Compound; Symmetry; System; experiment; Functional; Remark; Result
BaPtSb; P6̄m2; (112̄0) face, 9.1 Å thick film; bulk BaPtSb (P-6m2): band gap = 0 eV (a metal, no gap); PBE; -; calculated energy band gap 0.00 eV
Li₂SO; P6₃mc; -; -; MACE-MPA-0 (machine-learned potential); -; E_f -1.22 eV/atom
TiMoSi₂; Imm2; (100) face, 6.2 Å thick film; -; PBEsol; -; "mean nearest-neighbour (NN) spacing 2.495 angstrom; slab thickness between the outermost nuclei 4.537 angstrom; minimum interatomic distance 2.463 angstrom"
In2SeS; P3m1; sheet, 3 layers; -; PBE+D3; -; CBM effective mass 0.17 mₑ
Ta6In5; P63/mmc; neutral In vacancy (next to 2 In and 6 Ta), 44-atom cell, Ta-rich; -; PET-MAD-S 1.6 (machine-learned potential); -; defect formation energy 1.74 eV
Zr₄CN; Cmmm; (010) face, 3.8 Å thick film; -; PBE; -; work function Φ 3.39 eV
zinc blende SnSi; -; B at the Sn position (BSn), 1 out of 16; -; LDA; -; "calculated widest gap in the density of states around EF 0.282 eV; calculated ε(lowest unoccupied) − ε(highest occupied) 0.000 eV"
MgO; Fm-3m; (001) surface, 10.6 Å film; MgO (Fm-3m): electron affinity = 1 eV; PBE+D3; -; electron affinity 1.57 eV
GaAl3O6; R3; Sn substituting for Al (site 2 of 3), 16.7% Sn; -; PBE; -; "unit-cell parameter a 4.991 angstrom; lattice constant c 13.60 angstrom; mean dopant–neighbour distance over the 6 closest atoms 2.232 angstrom; change in cell volume per atom 7.767 %"
Ni₂InSb; Pmn2₁; -; -; AM05; doubtful: it includes the strain energy of another functional's geometry; E_f -0.18 eV/atom
AgAl₅; C2/m; -; -; r2SCAN; -; "unit-cell parameter a 14.69 angstrom; cell parameter along the b axis 2.865 angstrom; lattice constant c 4.874 angstrom; crystallographic density Dx 4.157 g/cc; mean nearest-neighbour (NN) spacing 2.808 angstrom; ∠(a, c) of the conventional cell 109.0 degrees"
NbMoN₂; Imm2; S at the N position (SN) (next to 4 Mo and 2 Nb), dopant: S, 12.5%; -; PBEsol; -; "unit-cell parameter a 2.951 angstrom; cell parameter along the b axis 11.58 angstrom; lattice constant c 5.057 angstrom; mean dopant–neighbour distance over the 6 closest atoms 2.381 angstrom; change in cell volume per atom 5.995 %"
Mg₂Zn₂Te₃Se; R3m; -; -; PBEsol; -; calculated energy band gap 0.62 eV
SiGe; P3m1; (112̄0) face, H-capped slab of thickness 4.0 Å; -; PBEsol0; -; electron affinity 2.36 eV
Ga₂AlSb₃; Imm2; (100) face, 4.3 Å thick film; -; PBEsol+D3(BJ); doubtful: it includes the strain energy of another functional's geometry; E_surf 0.74 J/m²
GeAsSe; Pnna; -; -; r2SCAN+rVV10; doubtful: it includes the strain energy of another functional's geometry; E_f -0.20 eV/atom
Ge4S2SeTe; Pm; -; -; LDA; doubtful: it includes the strain energy of another functional's geometry; E_f -0.22 eV/atom
Ga₂TeSe; R3m; 2D form, 1-layer slab; -; PBE+D3(BJ); -; "mean nearest-neighbour (NN) spacing 2.514 angstrom; out-of-plane distance between the outermost atoms 4.907 angstrom; unit-cell parameter a 3.931 angstrom"
WMoS₂Se₂; Cm; neutral S on the W site (SW), 36-atom host supercell, chemical potentials taken from the elemental phases; -; PBE+D3(BJ); -; defect formation energy 5.87 eV
GeBiSbTe4; R3m; sheet, 1 layer; -; rev-vdW-DF2; -; electron affinity 4.36 eV
γ-GaSe; -; 2D form, 1-layer slab; GaSe (R3m): band gap = 2.3 eV (film, doped, 3 layers, 77 K, Scanning tunnelling spectroscopy); LDA; -; calculated energy band gap 1.85 eV
Ta₃CN₂; Amm2; -; -; PET-MAD-S 1.6 (machine-learned potential); -; atomic volume 11.7 Å3/atom
Si2CGe; P3m1; N substituting for C (site 2 of 2), 1 in 8; -; r2SCAN; -; substitutional energy 0.03 eV
GaVC₂; Cm; neutral C vacancy (Vac_C) (site 8 of 10), 40-atom host supercell, chemical potentials taken from the elemental phases; -; AM05; doubtful: it includes the strain energy of another functional's geometry; defect formation energy -0.22 eV